DFT results

* BiCs3SbBr9 (#156): r²SCAN+D3(BJ)-ATM volume 38 Å³ per atom
* ordered InSe0.75S0.25 (#31): PET-MAD-S 1.6+D3(BJ) (machine-learned potential) volume 29 Å³ per atom
* Mn3Pt (P63/mmc): LDA volume 11 Å³ per atom; vs measured: Mn3Pt (Pm-3m): volume = 14.08 Å³/atom (diffraction)
* HfVS4 (#10): PBE+D3(BJ) volume 19 Å³ per atom
* spinel cadmium indium oxide: PBE volume 15 Å³ per atom; vs measured: volume = 13.75 Å³/atom (diffraction)
* Ga6P3Sb2As (#5): PBE volume 24 Å³ per atom
* CrB4 (Immm): SevenNet-l3i5 (machine-learned potential) volume 7 Å³ per atom; vs measured: volume = 7.48 Å³/atom (293 K, diffraction)
* ordered PbGe0.5Si1.5N4 (#6): PET-OMat-S (machine-learned potential) volume 13 Å³ per atom
* SmRbTe2 (#166): CHGNet 0.3.0 (machine-learned potential) volume 40 Å³ per atom
* AlInP2 (P-4m2): PET-OMat-S (machine-learned potential) volume 23 Å³ per atom
* Li3Cl2I (I4/mmm): LDA volume 19 Å³ per atom
* CaMg2WO6 (P21/c): r2SCAN volume 12 Å³ per atom
* Bi2SeSI2 (#26): r2SCAN volume 34 Å³ per atom
* ordered Hf0.5Ti0.5GeO4 (#82): r²SCAN+D3(BJ)-ATM volume 10 Å³ per atom
* tetragonal thallium monoselenide: MACE-MPA-0 (machine-learned potential) volume 31 Å³ per atom; vs measured: volume = 28.02 Å³/atom (diffraction)
* ordered Ca3Si0.5Ge0.5O (#44): PBEsol volume 20 Å³ per atom
* Li2BiSbO6 (Amm2): MACE-MPA-0+D3(BJ) (machine-learned potential) volume 15 Å³ per atom
* ilmenite-type lithium metaarsenate: r2SCAN volume 9 Å³ per atom; vs measured: volume = 9.48 Å³/atom (diffraction)
* ZrTi3Si4 (Pmmm): MACE-MPA-0 (machine-learned potential) volume 15 Å³ per atom
* Ti2SiGe (C2/m): LDA volume 15 Å³ per atom
* Ga4CdAs4S (#160): r2SCAN volume 23 Å³ per atom
* ZnMg2S3 (#119): PET-OMAD-S (machine-learned potential) volume 21 Å³ per atom
* SnGe2 (C2/m): PBEsol volume 27 Å³ per atom
* Fe4ZrBaP4 (#12): PBE volume 15 Å³ per atom
* t-zirconium oxide: rigid-ion Morse (force field) (remark: doubtful) volume 11 Å³ per atom; vs measured: volume = 11.13 Å³/atom (diffraction)
* ordered Ge0.5Sn2.5N4 (#6): PET-OMat-S+D3(BJ) (machine-learned potential) volume 16 Å³ per atom
* dilithium carbonate (#11): PBEsol volume 10 Å³ per atom; vs measured: Li2CO3 (C2/c): volume = 9.88 Å³/atom (diffraction)
* Ti2CTe2 (#139): r²SCAN+rVV10 volume 23 Å³ per atom
* ordered Sn0.1Ge0.1Si0.8C (#6): PET-MAD-S 1.6+D3(BJ) (machine-learned potential) volume 11 Å³ per atom
* In3BNP3 (#38): PET-OMAD-S (machine-learned potential) volume 19 Å³ per atom
* Ti2PbBaO6 (#38): PBE volume 13 Å³ per atom
* Ni2FeTi2Zr (#11): PBEsol volume 14 Å³ per atom